DFT results

1. Bi$_{3}$Lu$_{2}$O$_{9}$Y (P31m, #157): GGA-PBE effective mass of electrons 0.43 m_0
2. alpha-Fe(111) surface, d$_{slab}$ = 7.2 Å: GGA-PBE computed E$_{g}$ 0.00 eV [observed: bulk Fe (Im-3m): band gap = 0 eV (a metal, no gap)]
3. TiSiO4 (Cmmm), (010) surface, 12.7 Å film: GGA-PBE ⟨d$_{NN}$⟩ 1.819 Å, separation of the film's two opposite outermost atomic planes 12.09 Å, minimum interatomic distance 1.706 Å
4. HfC, (001) film, about 12 Å thick, with Zr for the outermost Hf: GGA-PBEsol electron work function 4.06 eV